DFT results

Ag6Au2SeTe3 (R3) was studied in mBEEF (remark: doubtful: it includes the strain energy of another functional's geometry), where its formation energy equals -0.1 eV atom⁻¹.

CoSi2 (Cmce) was studied in r2SCAN+SOC, where its density of states N(E) averaged over approximately EF ± 0.4 eV equals 0.275 states/eV per atom.

BrCl3KNa2Tl (Pm) (+1.5% (001) biaxial strain) was studied in CAM-B3LYP, where its lowest q = 0 optical phonon frequency ν_opt (minus sign if imaginary) equals 45.67 cm⁻¹.

delta-H2Y (Fm-3m) was studied in DFT (PBEsol), where its density of states N(E) averaged over approximately EF ± 0.4 eV equals 0.227 states/eV per atom, its direction-averaged Drude plasma frequency equals 4.638 eV and its bulk resistivity × MFP, directional mean equals 14.81 10⁻¹⁶ Ω m². In the lab, H2Y (Fm-3m) shows a plasma energy of 4.45 eV (film, ellipsometry).

Within PET-OMat-S (machine-learned potential), CdPPt5 (P4/mmm) (remark: without LO-TO splitting) is found to have a top zone-centre optical mode of 306 cm⁻¹.

Within DFT (PBEsol), Al3Bi2InSb2 (Fmm2) is found to have a formation energy of 0.0 eV atom⁻¹.

Within DFT (PBEsol), Ba3S2Se4Sr3 (C2) is found to have a static dielectric constant ε0 of 13.

BiO4Sb (I41/a) was studied in r2SCAN+D3(BJ) (remark: without LO-TO splitting), where its top zone-centre optical mode equals 720 cm⁻¹. Measurements on BiO4Sb (C2/c) find a highest zone-centre phonon of 783 cm⁻¹ (powder, Raman).

Within HSE06+BSE, GeO8SrV2 (C2/m) is found to have an EB of the lowest-lying direct exciton of 1.587 eV, a lowest dipole-allowed exciton energy of 3.735 eV and a refractive index at λ = 589 nm from the Bethe–Salpeter equation of 2.000.

Within DFT (PBEsol), Cu2SSe3SiSr (P1) is found to have a volume of 22 Å³ per atom.

AlCuRu2 (P4/mmm) was studied in DFT (r2SCAN), where its second-order elastic constant C13 equals 191.8 GPa, its second-order elastic constant C33 equals 308.3 GPa, its second-order elastic constant C44 equals 169.3 GPa, its isotropic Poisson ratio (VRH) equals 0.292, its isotropic aggregate VP equals 6.355 km s⁻¹ and its transverse sound velocity vt of the polycrystalline aggregate equals 3.443 km s⁻¹.

LaPtSb (F-43m) was studied in DFT (PBEsol), where its volume equals 26 Å³ per atom.